## rhombohedral CaZnPH (R-3m)
DFT (PBEsol) results
compression modulus: 66 GPa

## Ga (R-3m), at 1 GPa
HSE06 hybrid DFT results
N(E) within ~0.4 eV of EF: 0.183 states/eV per atom

## HfZr2TiO8 (Pm), +3% biaxial strain in the (001) plane, other dimensions held
DFT-LDA results
calculated band gap: 2.99 eV

## cubic LiZrPtGa (F-43m)
PET-MAD-S 1.6 (machine-learned potential) results
min. optical phonon freq. at Γ (imag. as negative): 142.0 cm⁻¹

## trigonal LiSrCuF₆ (P312), +2.25% uniaxial strain along [1-100]
WC results
magnetic moment per atom: 0.22 μB/atom

## monoclinic Ag₃AlGa₂O₆ (C2/m), on the lattice of Na3AlGa2O6
HSE06 hybrid DFT results
calculated band gap: 1.80 eV

## orthorhombic Mo₂CoB₂ (Immm), +1% biaxial strain in the (001) plane, other dimensions held
r2SCAN meta-GGA results
remark: without LO-TO splitting
top zone-centre optical mode: 610 cm⁻¹

## orthorhombic indium monoantimonide (Cmc2₁)
PET-MAD-S 1.6 (machine-learned potential) results
atomic volume: 35.0 Å3/atom
experiment: InSb (F-43m): volume = 33.98 Å³/atom (diffraction)

## orthorhombic indium orthotantalate (Cmmm), +2% uniaxial strain along [100]
PET-OMat-S (machine-learned potential) results
atomic volume: 13.0 Å3/atom
experiment: unstrained InTaO4 (P2/c): volume = 11.98 Å³/atom (diffraction)

## HfPt2Ag (I4/mmm)
r2SCAN meta-GGA results
remark: without LO-TO splitting
top zone-centre optical mode: 173 cm⁻¹

## tetragonal CsRbCaF₄ (I4mm)
r2SCAN meta-GGA results
remark: doubtful
orientationally averaged effective hole mass (harmonic average): 3.153 m_0

## trigonal Hf₂SnS₆ (P-3m1), at 1.5 GPa
rVV10 results
min. optical phonon freq. at Γ (imag. as negative): 24.46 cm⁻¹

## hexagonal Li₂Ba₂SbAs (P-6m2)
DFT (PBEsol) results
remark: doubtful
static εr: 27.8

## orthorhombic Zn₃Si (Cmmm)
HSE06 hybrid DFT results
calculated band gap: 0.00 eV

## monoclinic ordered Mg₀.₇₅Cd₀.₂₅O (C2/m)
r2SCAN meta-GGA results
E_form: -2.48 eV/atom

## Mn3Co4Ge (I4/mmm), -0.8% biaxial strain in the (100) plane
PBEsol+DMFT results
largest long-lived d-shell local moment in the paramagnetic state: 3.339 Bohr magnetons
largest instantaneous d-shell magnetic moment: 3.534 Bohr magnetons

## hexagonal KAlGe (P-6m2)
r2SCAN+rVV10 results
remark: doubtful
orientationally averaged effective hole mass (harmonic average): 0.438 m_0

## rhombohedral niobium trialuminide (R-3m)
r2SCAN meta-GGA results
compression modulus: 134 GPa

## monoclinic Cs₂LaBiSe₄ (P2/m)
PET-OMat-S (machine-learned potential) results
atomic volume: 36.0 Å3/atom

## CdZn4Se4Te (R3m), at 1.5 GPa
HSE06 hybrid DFT results
atomic volume: 24.7 Å3/atom

## monoclinic Ga₂AlAsSe₂S (Cm)
DFT (PBEsol) results
calculated band gap: 0.93 eV

## rhombohedral CdHgZn₂S₄ (R3m)
DD-r2SCANH results
calculated smallest valence-to-conduction band gap at the same k-point: 2.001 eV

## tetragonal Mn₃Pt₂ (P4/mmm), on the lattice of Mn3Ni2
r2SCAN meta-GGA results
remark: doubtful: it relaxed to a cell whose proportions differ from the given one's by over 8%
magnetic moment per atom: 2.09 μB/atom

## tetragonal barium zirconium oxide (I4/mcm)
r2SCAN meta-GGA results
remark: doubtful
static εr: 54.0
experiment: BaZrO3 (cubic perovskite, Pm-3m): static permittivity = 40 (ceramic, 10 K, dielectric spectroscopy)